Calculated properties

- Ga3Mo2B2 (space group Cmmm): r2SCAN energy of formation -0.14 eV/atom
- CuRbS (space group Cmcm), element: Cu: PBEsol, harmonic frequency of the lowest optical phonon at the zone's centre by PBEsol (negative if imaginary) 45 cm⁻¹, highest phonon at Γ without the LO shift by PBEsol 426 cm⁻¹, lowest phonon among the waves that double the cell (negative if imaginary) by PBEsol -16 cm⁻¹, most imaginary phonon (negative, or 0 if there is none) by PBEsol -16 cm⁻¹, top of the phonon spectrum by PBEsol 434 cm⁻¹
- Cs2Te (space group Pnma): the Wannier-Mott model (on r2SCAN's masses and permittivity) radius of the exciton by the Wannier-Mott model 9.1 Å, binding energy of the exciton by the Wannier-Mott model 0.186 eV
- 413 MAX phase Ti4AlN3: r2SCAN root-mean-square Fermi velocity 2.99 10⁵ m/s, ratio of the middle to the lowest plasma frequency 1.0
- YCa2H2F5 (space group Imm2): HSE06 theoretical band gap 3.74 eV
- SmMgCuAs2 (space group P63mc): r2SCAN volume 22.1 Å³/atom
- K2O (space group P-62m): HSE06 theoretical band gap 3.55 eV
- Cs2S3 (space group Cmc21): r2SCAN+rVV10 lowest optical vibration at Γ 30 cm⁻¹, highest vibration at Γ, with the longitudinal shift 466 cm⁻¹, mean frequency of the polar vibrations 69 cm⁻¹
- YGeSbO6 (space group P312): r2SCAN mean electron mass 0.43 m_e
- Ti2HoKO6 (space group Cmmm): r2SCAN electronic permittivity 5.67, lowest optical vibration at Γ -88 cm⁻¹, highest vibration at Γ, with the longitudinal shift 840 cm⁻¹
- TlTe (space group I4/mcm): r2SCAN+rVV10 volume 32.6 Å³/atom; vs experimental value: volume 32.37 Å³/atom (diffraction)
- Zr3O4F4 (space group P-43m): r2SCAN largest coupling of a longitudinal thickness vibration 0.0 %, largest longitudinal piezoelectric strain coefficient 0.8 pC/N, largest longitudinal piezoelectric stress coefficient 0.13 C/m², largest transverse coefficient e31,f of a clamped film 0.14 C/m², largest longitudinal piezoelectric voltage coefficient 4.3 mV m/N, largest harvesting figure e31,f²/ε 0.1 GPa